| formula | symmetry | system | method | remark | result | experimental value |
|---|---|---|---|---|---|---|
| Pb$_{3}$La$_{5}$ (10-10) surface | P6$_{3}$/mcm | - | r2SCAN+rVV10 | - | surface energy γ 0.9 J/m^2 | - |
| orthorhombic ZrSrO$_{3}$ | Pnma | without spin polarization | DFT (r2SCAN) | - | atomic volume 14 Å3/atom | ZrSrO3 (Pnma): volume = 13.79 Å³/atom (diffraction) |
| Ti$_{8}$PbCa$_{7}$O$_{24}$ (100) surface | I-4m2 | - | DFT (r2SCAN) | - | surface energy γ 1.1 J/m^2 | - |
| KPt2In2 | I4/mmm | - | r2SCAN+rVV10 | - | shear modulus 19 GPa; Young's modulus of elasticity 53 GPa | - |
| Pm16CrSe7O48 | P-1 | - | hybrid DFT (HSE06) | 4f levels left out | calculated band gap with SOC 2.16 eV | - |
| NbCu$_{2}$NaS$_{4}$ | Ama2 | - | r2SCAN+rVV10 | - | E$_{form}$ -0.9 eV atom⁻¹ | - |
| Tl2Ti2O5 | C2/m | - | hybrid DFT (HSE06) | - | calculated minimum direct energy gap 3.35 eV | - |
| MoYNF | Pnma | without spin polarization | DFT (r2SCAN) | - | E$_{form}$ -1.7 eV atom⁻¹ | - |
| Y$_{16}$C$_{7}$SbS$_{8}$ | P-1 | - | hybrid DFT (HSE06) | - | calculated band gap 0.0 eV | - |
| CrVO4-type InPO4 | Cmcm | - | hybrid DFT (HSE06) | - | calculated band gap 4.5 eV | band gap = 4.5 eV (orthorhombic) |
| Rb$_{3}$TaO$_{8}$ | I-42m | - | DFT (r2SCAN) | - | elongation of the equilibrium morphology 1; flatness of the equilibrium crystal shape 1.11; proportion of the equilibrium particle surface occupied by the dominant facet type 57 %; surface energy weighted by Wulff facet area fractions 0.35 J/m^2; energy of formation of a 5 nm nanocrystal -1.517 eV atom⁻¹; sphericity (Wulff construction) 0.94 | - |
| Mg$_{4}$Te$_{3}$Se | P-4m2 | - | r2SCAN+rVV10 | - | atomic volume 31 Å3/atom | - |
| TaBi$_{5}$Ag$_{18}$Se$_{18}$ | P1 | - | r2SCAN+rVV10 | - | magnetic moment 0.0 Bohr magnetons per atom | - |
| AlGa$_{2}$N$_{3}$ (310) surface | Cmc2$_{1}$ | - | r2SCAN+rVV10 | - | surface energy γ 2.3 J/m^2 | - |
| hcp Zn (0001) surface | P6$_{3}$/mmc | - | DFT (r2SCAN) | - | electron work function 4.1 eV | work function = 4.26 eV ((0001) face, photoelectric) |
| GaAu$_{8}$ | I4/mmm | - | DFT (r2SCAN) | - | E$_{form}$ 0.0 eV atom⁻¹ | - |
| NiGeTeO$_{6}$ (0001) surface | P-31c | - | r2SCAN+U | - | IP 7.2 eV | - |
| ZrSiO4 | I41/amd | interstitial Ag | DFT (r2SCAN) | - | binding energy of an extra silver atom to the host lattice -6.76 eV; volume change on inserting one Ag atom 16.6 Å^3; change in total magnetic moment of the cell on adding one Ag atom 1 Bohr magnetons | - |
| VPrO$_{4}$ | P2$_{1}$/c | - | DFT (r2SCAN) | - | E$_{form}$ -3.2 eV atom⁻¹ | - |
| MgAcTe | I4/mmm | - | r2SCAN+rVV10 | - | atomic volume 34 Å3/atom | - |
| TiTe$_{7}$S$_{16}$ | R-3m | - | HSE06+D3 | - | E$_{form}$ -0.1 eV atom⁻¹ | - |
| scheelite-type W$_{2}$DyNaO$_{8}$ | I-4 | - | DFT (r2SCAN) | 4f moments left out | magnetic moment 0.0 Bohr magnetons per atom | - |
| Sn$_{2}$Zr | Fddd | - | r2SCAN+rVV10 | - | atomic volume 23 Å3/atom | - |
| Zn$_{2}$Sr | Imma | - | the RPA on the volume (on r2SCAN's orbitals) | - | V$_{RPA}$ 23.35 Å3/atom | volume = 24.28 Å³/atom (diffraction) |
| Sc$_{2}$CaO$_{4}$ | Pnma | - | a search for hops corrected in HSE06 (with a learned potential, which alone relaxed some or all structures) | here with no correction for the supercell's size | E$_{m}$(V_O) for 3D percolation (HSE06) 1.43 eV | - |
| NbNa$_{3}$O$_{4}$ (31-1) surface | C2/m | - | r2SCAN+rVV10 | may be polar | surface energy γ 1.1 J/m^2 | - |
| 2H-Ag | - | - | DFT (r2SCAN) | - | atomic volume 17 Å3/atom | volume = 17.81 Å³/atom (diffraction) |
| TaTiFeO$_{6}$ | P4$_{2}$nm | - | hybrid DFT (HSE06) | - | atomic volume 11 Å3/atom | - |
| Ti$_{4}$AlN$_{3}$ | P6$_{3}$/mmc | face: (1 0 0) | DFT (r2SCAN) | - | surface energy of the most stable (100) termination 1.92 J/m^2; work function of the most stable (100) termination 3.48 eV | - |
| AcLiN | P4/nmm | - | DFT (r2SCAN) | - | shear modulus 27 GPa; Young's modulus of elasticity 68 GPa | - |
| NiMg$_{2}$Sc (001) surface | I4/mmm | - | RPBE | - | RPBE adsorption energy of H -0.35 eV | - |
| alpha-Ga | - | without spin polarization | r2SCAN+rVV10 | - | atomic volume 19 Å3/atom | Ga (Cmce): volume = 19.47 Å³/atom (diffraction) |